Calculated properties

Crystal, Symmetry, Case, Method, Remark, Result, lab value
ordered Ga0.75Al0.25N, R3m, "neutral Ga-site vacancy (site 2 of 3), calculated in a cell of 32 atoms", revTPSS, -, net spin magnetic moment per cell 1 Bohr magnetons; largest local spin magnetic moment μ_spin 0.519 Bohr magnetons, -
MgTl2SiSe4, I-42m, -, r2SCAN, -, average volume per atom 27 Å^3/atom, -
KScO2, P63/mmc, -, r2SCAN, -, average volume per atom 14 Å^3/atom, -
La4BiAs2, P21/m, -, BEEF-vdW, -, electronic DOS in a window of about ±0.4 eV centered on the Fermi energy 0.870 states/eV per atom, -
TlAsS2, P-1, "2D sheet, 1 ML", r²SCAN+rVV10, -, valence band maximum below the vacuum level 5.1 eV, -
HfCoSi, Pnma, -, optPBE-vdW, -, electronic DOS in a window of about ±0.4 eV centered on the Fermi energy 0.709 states/eV per atom, -
ordered Sr0.8Ca0.2O, I4/m, "(0 0 1)-oriented surface, 10.1 Å slab", rigid-ion Morse (force field), -, surface formation energy 0.6 J/m2, -
CaRhZn, Pnma, "(0 1 0)-oriented surface, 4.4 Å slab", r²SCAN+SOC, -, electronic DOS in a window of about ±0.2 eV centered on the Fermi energy 0.420 states/eV per atom, -
ordered Ge0.75Si0.25, C2, "As incorporated on the Si sublattice (next to 3 Ge and 1 Si), 1 out of 6", LDA, doubtful: it includes the strain energy of another functional's geometry, substitution energy 0.3 eV, -
La3Co2Ga3, C2/m, "(0 1 0)-oriented surface, 10.9 Å slab", PBEsol, -, surface formation energy 1.4 J/m2, -
InGaBi2, I-42d, "(110) surface, 6.9 Å film", BEEF-vdW, -, electron affinity 4.4 eV, -
Ba3CrN3, P63/m, -, r²SCAN+rVV10, -, average volume per atom 23 Å^3/atom, -
Mg3Pd4Sb, R-3m, "As incorporated on the Sb sublattice, 1 out of 4", PBEsol, -, substitution energy 0.4 eV, -
Ac2SiBr2, -, "neutral Ac-site vacancy in a sheet, 35 atoms per supercell, pure elements as reference", r²SCAN+D4, doubtful: it includes the strain energy of another functional's geometry, formation energy 5.6 eV, -
ordered W0.5Mo0.5Rh, Pmm2, "neutral Mo-site vacancy, calculated in a cell of 32 atoms", TM, -, electronic DOS in a window of about ±0.4 eV centered on the Fermi energy 0.842 states/eV per atom, -
Pt2SnBi, Pmmn, "(100) surface, 8.4 Å film", r2SCAN, -, electron work function 4.5 eV, -
chromium dioxide, Pnma, "S incorporated on the O sublattice (site 2 of 2), dopant: S, 12.5%", HSE06, -, largest local spin magnetic moment μ_spin 2.585 Bohr magnetons, -
rock-salt ScSe, Fm-3m, "Pd substituting for Sc, 1 in 16", r2SCAN, doubtful, substitution energy 1.2 eV, -
ScCuGe, P-62m, "In substituting for Ge (next to 6 Cu and 3 Sc), 11.1% In", HSE06, -, electronic DOS in a window of about ±0.4 eV centered on the Fermi energy 0.188 states/eV per atom, -
gallium tantalate, Pnc2, "(1 1 0)-oriented surface, 8.5 Å slab", HISS, -, calculated band-gap energy 5.9 eV, "bulk GaTaO4 (P2/c): band gap 4.61 eV (powder, diffuse reflectance)"
NdSF, P4/nmm, "(0 0 1)-oriented surface, 6.8 Å slab", r2SCAN, -, net magnetic moment μ 1.0 μ_B/atom, -
Ti5Ni3, P4/mmm, "Mn substituting for Ti (14-fold site), 1 in 20", optB86b-vdW, -, electronic DOS in a window of about ±0.4 eV centered on the Fermi energy 1.096 states/eV per atom, -
RhNi3, I4/mmm, "(1 0 0)-oriented surface, 3.5 Å slab", PBEsol+SOC, -, electron work function 5.1 eV, -
KNaAu2Se2, Amm2, "neutral antisite Se on the Au sublattice, 24 atoms per supercell, pure elements as reference", mBEEF, doubtful: it includes the strain energy of another functional's geometry, formation energy 1.2 eV, -
Sc2Ag2Cr3WO16, P-4m2, -, PET-MAD-S 1.6 (machine-learned potential), -, average volume per atom 13 Å^3/atom, -
KOsOCl4, C2/m, -, r2SCAN, doubtful: it includes the strain energy of another functional's geometry, ΔEf -1.2 eV per atom, -
MgLaPtGe2, I-4m2, "Co incorporated on the Pt sublattice, 1 out of 5", PBEsol, -, electronic DOS in a window of about ±0.4 eV centered on the Fermi energy 0.336 states/eV per atom, -
CdSn5O6, P1, "Bi incorporated on the Sn sublattice (site 3 of 5), 1 out of 15", TASK, -, calculated widest gap in the density of states around EF 0.932 eV; calculated occupied-unoccupied gap 0.000 eV, -
Fe3AlGe, R-3m, -, PBEsol+DMFT, -, maximum dynamically screened moment of a d shell in the paramagnetic state 1.096 Bohr magnetons; largest instantaneous d-shell moment m_inst 1.992 Bohr magnetons; quasiparticle mass enhancement factor m*/mb 2.584, -
Ru2CoNiAl4, I4/mmm, "(1 0 0)-oriented surface, 8.3 Å slab", PBEsol, -, surface formation energy 2.3 J/m2, -
SrPbTeO6, P312, "neutral native Pb interstitial, calculated in a cell of 27 atoms", r2SCAN, -, displacement d_max of the most displaced host atom 1.867 Å, -
Ca3AuSn3Ge2, P31m, "neutral Sn vacancy, 27-atom cell", r²SCAN+SOC, -, electronic DOS in a window of about ±0.4 eV centered on the Fermi energy 0.350 states/eV per atom, -